AuAgTa$_{16}$ (C2/m, monoclinic) by DFT-HSE06 (remark: doubtful: it includes the strain energy of another functional's geometry) -> energy of formation -0.01 eV/atom
Ni5Mn2Sb (I4/mmm) by DFT-r2SCAN -> energy of formation -0.18 eV/atom
IrMnP (P$\bar{6}$2m, hexagonal) by rMS-RPBEl (remark: doubtful: it includes the strain energy of another functional's geometry) -> energy of formation -0.48 eV/atom
Ba4SbTe2I (I4/mmm) by DFT (LDA) (remark: doubtful: it includes the strain energy of another functional's geometry) -> energy of formation -1.64 eV/atom
BaSbAsO$_{6}$ (P$\bar{3}$1m, trigonal) by DFT-HSE06 (remark: doubtful: it includes the strain energy of another functional's geometry) -> energy of formation -1.87 eV/atom
TaCo3Si5 (Imm2) by DFT (LDA) (remark: doubtful: it includes the strain energy of another functional's geometry) -> energy of formation -0.53 eV/atom
In$_{4}$S$_{2}$Se$_{3}$Te (Pm, monoclinic) by r²SCAN+rVV10 (remark: doubtful: it includes the strain energy of another functional's geometry) -> energy of formation -0.63 eV/atom
Sn$_{3}$GaNb$_{2}$ (Fdd2, orthorhombic) by DFT-PBEsol -> energy of formation -0.15 eV/atom
Cd$_{4}$PbSSe$_{4}$ (R3m, rhombohedral) by mBEEF (remark: doubtful: it includes the strain energy of another functional's geometry) -> energy of formation -0.50 eV/atom
Ni$_{4}$PdPtMn$_{2}$ (Pmm2, orthorhombic) by DFT-PBEsol -> energy of formation -0.14 eV/atom
NTe (P-6m2) by RPA@r²SCAN -> energy of formation 1.61 eV/atom
VB$_{2}$ (R$\bar{3}$m, rhombohedral) by RPA@r²SCAN -> energy of formation -0.62 eV/atom; vs experiment: VB2 (P6/mmm): formation enthalpy -0.733 eV per atom (at 298 K, by solute-solvent drop calorimetry)
ReZrSe4 (Cmmm) by r²SCAN+rVV10 (remark: doubtful: it includes the strain energy of another functional's geometry) -> energy of formation -0.63 eV/atom
Bi$_{2}$NiFeZr$_{4}$ (Pm, monoclinic) by rVV10 -> energy of formation -0.27 eV/atom
CdCu$_{2}$SiTe$_{4}$ (Aem2, orthorhombic) by DFT-PBEsol -> energy of formation -0.11 eV/atom
BaPb3S4 (P4/mmm) by SevenNet-l3i5 (machine-learned potential) -> energy of formation -0.92 eV/atom
CuLiMgSiSTe$_{3}$ (P1, triclinic) by DFT (LDA) -> energy of formation -0.54 eV/atom
Ce2ZnNiN (P4/mmm) by DFT-r2SCAN -> energy of formation -0.44 eV/atom
CuCd$_{5}$ (P4/mmm, tetragonal) by MACE-MPA-0 (machine-learned potential) -> energy of formation 0.03 eV/atom
GaCr (P2$_{1}$, monoclinic) by TM (remark: doubtful: it includes the strain energy of another functional's geometry) -> energy of formation -0.01 eV/atom
Sn$_{3}$Sb$_{2}$Se$_{6}$ (P$\bar{3}$1m, trigonal) by SOGGA (remark: doubtful: it includes the strain energy of another functional's geometry) -> energy of formation -0.29 eV/atom
Cd$_{2}$Mg$_{3}$S$_{2}$Te$_{3}$ (Cm, monoclinic) by PET-OMAD-S+D3(BJ) (machine-learned potential) -> energy of formation -0.76 eV/atom
InAl4BP6 (Cm) by PET-MAD-S 1.6 (machine-learned potential) -> energy of formation -0.47 eV/atom
BiInTe3 (R3m) by r²SCAN+D3(BJ) -> energy of formation -0.32 eV/atom
In$_{8}$IrCu$_{3}$ (Pm$\bar{3}$m, cubic) by PET-OMat-S (machine-learned potential) -> energy of formation -0.06 eV/atom
ZrCuGe2 (P4/nmm) by DFT-HSE06 (remark: doubtful: it includes the strain energy of another functional's geometry) -> energy of formation -0.54 eV/atom
BiLa$_{4}$Mg$_{4}$P$_{3}$O$_{2}$ (Amm2, orthorhombic) by DFT-PBEsol -> energy of formation -1.47 eV/atom
Pd$_{3}$NiZr$_{4}$Sb$_{4}$ (Fmm2, orthorhombic) by r²SCAN+rVV10 -> energy of formation -0.52 eV/atom
NbO$_{2}$ (I4$_{1}$/a, tetragonal) by DFT-r2SCAN -> energy of formation -2.85 eV/atom; vs experiment: NbO2 (α, I41/a): formation enthalpy -795.3 kJ/mol (298 K)
OsMnCsO$_{6}$ (P$\bar{3}$1m, trigonal) by BEEF-vdW (remark: doubtful: it includes the strain energy of another functional's geometry) -> energy of formation -1.27 eV/atom
Hf6PtSn (P-3) by MS2 (remark: doubtful: it includes the strain energy of another functional's geometry) -> energy of formation -0.45 eV/atom
TaGeW$_{2}$Si$_{2}$ (Amm2, orthorhombic) by PET-OMAD-S (machine-learned potential) -> energy of formation 0.05 eV/atom